Computed values

Task: estimate the r2SCAN result for Fe₂As (diiron arsenide) (space group Amm2, orthorhombic).
Answer: magnetization M 0.00 μ_B/atom

Q: What does r2SCAN give for YTiRuO₆ (space group P3̄1c, trigonal)?
A: The incompressibility is 168 GPa.

Q: What does r2SCAN+rVV10 give for ScGeO₂(BO₃) (space group P2₁/c, monoclinic)?
A: The formation energy from the elements is -2.77 eV atom⁻¹.

Task: estimate the r2SCAN+rVV10 result for NaBiHg₄Se₃ (space group P4̄3m, cubic).
Answer: formation energy from the elements -0.18 eV atom⁻¹

Task: estimate the r2SCAN result for MnGa₂ (space group P4/mmm, tetragonal).
Answer: maximum on-site magnetic moment 3.45 Bohr magnetons, saturation magnetization 0.00 T, magnitude of the spin polarisation P at the Fermi energy 0.00 % and energy change from FM to the most stable non-FM ordering -6 meV per magnetic atom

Task: estimate the r2SCAN result for TiRuO4 (space group P21/c).
Answer: maximum on-site magnetic moment 0.50 Bohr magnetons, saturation magnetization 0.00 T and energy change from FM to the most stable non-FM ordering -23 meV per magnetic atom

Task: estimate the r2SCAN+rVV10 result for Zr(HPO₄)F₂ (space group P1̄, triclinic).
Answer: modulus of rigidity (G) 17 GPa and modulus of elasticity in tension 43 GPa

Task: estimate the r2SCAN+U result for Li₇Mn₂₀O₄₀ (space group Cm, monoclinic) (remark: the magnetic order is undecided).
Answer: maximum on-site magnetic moment 3.34 Bohr magnetons, saturation magnetization 0.18 T and energy change from FM to the most stable non-FM ordering -4 meV per magnetic atom

Q: What does r2SCAN give for MnSc₂AlO₆ (space group P6̄m2, hexagonal)?
A: The calculated density is 4.17 g/cc and the cohesive energy per atom is 6.44 eV atom⁻¹.

Task: estimate the HSE06 result for Si₂OF₆ (space group R3̄, rhombohedral).
Answer: computed bandgap 9.43 eV

Q: What does r2SCAN+U give for GaV₂O₆ (space group Cm, monoclinic)?
A: The formation energy from the elements is -2.25 eV atom⁻¹.

Measurements on TlSb (Pm-3m) find a volume of 28.76 Å³/atom (diffraction).
Task: estimate the r2SCAN+rVV10 result for zincblende thallium antimonide.
Answer: volume per atom 36.8 Å^3/atom